Calculated properties

compound  symmetry  case  method  remark  result  observed
Ba3Y4O9  R3  -  DFT-r2SCAN  -  E_f -3.5 eV/atom  -
B4PAsSb2  Pmm2, orthorhombic  -  SevenNet-l3i5 (machine-learned potential)  -  lowest ω_opt(Γ) (< 0 if imaginary) 106.6 1/cm  -
HfS3  P21/m, monoclinic  [100]–[010] shear strain: +1.8%  r2SCANh  -  calculated min. direct gap 2.000 eV  HfS3 (monoclinic ZrSe3-type, P21/m): smallest direct gap 2.3 eV (nanostructure, UV-vis-NIR absorption)
Ca4Ba3O7  Immm, orthorhombic  -  DFT-HSE06  doubtful: it includes the strain energy of another functional's geometry  E_f -2.7 eV/atom  -
GaSbO4  F-43m, cubic  -  WC  -  CBM effective mass 0.25 m₀  -
HfTi2Ru3  P4/mmm  -  DFT-HSE06  -  E_f -1.0 eV/atom  -
Al4In2N3As3  P3m1, trigonal  lattice parameters set to In2Al4N3P3 values  DFT-r2SCAN  without LO-TO splitting  highest phonon wavenumber at q = 0 (without LO–TO splitting) 740 1/cm  -
MgCN2  R-3m, rhombohedral  (0001) plane strained biaxially by +0.75%  SevenNet-0 (machine-learned potential)  -  energy difference ΔE with respect to the unstrained lattice 0.498 meV atom⁻¹; average in-plane stress (tensile positive) 0.947 GPa  -
Sn2SiS3Se3  P3m1, trigonal  lattice parameters set to Sn2GeS3Se3 values  r2SCAN+D3(BJ)  -  lowest ω_opt(Γ) (< 0 if imaginary) 18.87 1/cm  -
PtScLiSi  F-43m, cubic  (001) plane strained biaxially by -2%  PBEsol on HSE06 bands + spin-orbit coupling  -  isotropically averaged hole mobility (T = 300 K) 176.7 cm² V⁻¹ s⁻¹; 300 K average hole mobility in the plane of the applied strain 186.2 cm² V⁻¹ s⁻¹; out-of-plane hole mobility at 300 K (normal to the strain plane) 157.5 cm² V⁻¹ s⁻¹  -
PtGdCdGe2  I-4m2, tetragonal  -  DFT-PBEsol  -  crystal density 10.57 g/cm³; mean nearest-neighbor separation 2.638 Å; cell parameter a 4.179 Å; c lattice constant 10.97 Å; ⟨dNN⟩ (Cd site, 8-fold coordination) 2.776 Å  -
Au3Ca2Sr  P4/mmm, tetragonal  -  DFT-PBEsol  -  lowest ω_opt(Γ) (< 0 if imaginary) 46.47 1/cm; ab-plane electron-phonon resistivity at 300 K 12.54 μΩ-cm; c-axis ρe-ph at 300 K 15.49 μΩ-cm; λep 0.362; 300 K electron mean free path 8.439 nm  -
InAlGaB2N5  Cm, monoclinic  (001) plane strained biaxially by -2.4%  DFT-r2SCAN  without LO-TO splitting  highest phonon wavenumber at q = 0 (without LO–TO splitting) 1041 1/cm  -
AuPt2Hf  I4/mmm, tetragonal  (001) plane strained biaxially by -1%  DFT-HSE06  without LO-TO splitting  highest phonon wavenumber at q = 0 (without LO–TO splitting) 156 1/cm  -
MgS  F-43m  -  HSE06+BSE  -  n at 589 nm including e–h interaction 2.268  MgS (Fm-3m): refractive index 2.271 (at 589 nm, 298 K)
R-Nb2O5  -  [010]–[001] shear strain: +5.4%  B1WC  -  calculated min. direct gap 4.279 eV  unstrained Nb2O5 (orthorhombic, Pbam): band gap 3.5 eV
CeNaS2  R-3m, rhombohedral  lattice parameters set to NaCeSe2 values  LDA+SOC  -  maximum local spin moment 0.872 Bohr magnetons; maximum absolute local orbital moment 1.154 Bohr magnetons  -
Pt2SrBaGe6  Amm2, orthorhombic  -  DFT-r2SCAN  -  lowest ω_opt(Γ) (< 0 if imaginary) 82.27 1/cm  -
AgAuBr4  C2/c  -  r2SCAN+D3(BJ)  -  E_f -0.5 eV/atom  -
SrBa2SO6  Fm-3m, cubic  -  DFT-PBEsol  -  E_f -2.3 eV/atom  -
LuGeS  P4/nmm, tetragonal  -  PET-MAD-S 1.6 (machine-learned potential)  -  lowest ω_opt(Γ) (< 0 if imaginary) 74.73 1/cm  -
YCdRbF6  P312, trigonal  -  DFT-PBEsol  -  calculated bandgap energy 5.1 eV  -
Al3Pd2PtZr3  P-62m, hexagonal  -  LAK  doubtful: it includes the strain energy of another functional's geometry  E_f -0.8 eV/atom  -
Li2TiN2  P-3m1  -  r2SCAN+D3(BJ)-ATM  -  atomic volume 9 Å³/atom  -